DFT results

GGA-PBE run on ZnTe, (10-10) film, about 11 Å thick, with S for the outermost Te finished: calculated E_g^dir = 1.245 eV
GGA-PBE run on GeO4Ti(010) (No. 65), 16.3 Å film finished: calculated E_g^dir = 1.083 eV
GGA-PBE run on AlAsGaN(11-20) (No. 156), 3.6 Å film finished: calculated E_g^dir = 2.280 eV
PBEsol+D3 run on monoclinic indium monoselenide finished: calculated E_g^dir = 0.917 eV; vs experimental value: InSe (rhombohedral, R3m): smallest direct gap 1.35 eV
GGA-PBEsol run on MgO (Fm-3m), (110) surface, 11.9 Å film finished: calculated E_g^dir = 2.135 eV; vs experimental value: bulk MgO (magnesia, Fm-3m): band gap 7.8 eV
LDA run on zinc-blende GeSi (No. 216) finished: calculated E_g^dir = 1.490 eV
r²SCAN run on AsPTe3 (No. 12) finished: calculated E_g^dir = 0.631 eV
GGA-PBEsol run on MgO2Zn(11-20) (No. 160), 9.8 Å film finished: calculated E_g^dir = 2.005 eV; vs experimental value: MgO2Zn (alloy, P63mc): band gap 4.5 eV (film)
r²SCAN run on AlInSb2(11-20) (No. 156), 8.9 Å film finished: calculated E_g^dir = 1.647 eV
LDA run on NaSb(001) (No. 14), 5.5 Å film finished: calculated E_g^dir = 1.155 eV; vs experimental value: bulk NaSb (monoclinic, P21/c): band gap 0.8 eV (approximate)
HSE06@PBE run on 2H epsilon-gallium selenide, 2D form, 3 layers finished: calculated E_g^dir = 1.976 eV; vs experimental value: bulk GaSe (ε, P-6m2): smallest direct gap 2.13 eV (single crystal, 4.2 K, magneto-optical absorption)
GGA-PBEsol run on wurtzite ZnS (P63mc), (10-10) surface, 16.4 Å film finished: calculated E_g^dir = 2.207 eV; vs experimental value: bulk ZnS (2H, P63mc): band gap 3.91 eV (2 K, gap at Gamma)